Computed values

cadmium(II) telluride (P6₃/mmc) / MS2 / mean atomic volume 27.3 A^3/atom [experiment: CdTe (F-43m): volume 34.01 Å³/atom (diffraction)]
Ti₂CrWMn₂ (P4mm), superlattice, 1/1 stacking / PET-OMat-S (machine-learned potential) / mean atomic volume 13.5 A^3/atom
CaLaTe₂ (P4/mmm) / PET-OMAD-S (machine-learned potential) / formation energy from the elements -1.51 eV/atom
NaLiB₂C₂ (P3̄m1), superlattice, 1/1 stacking / PBEsol / formation energy from the elements -0.21 eV/atom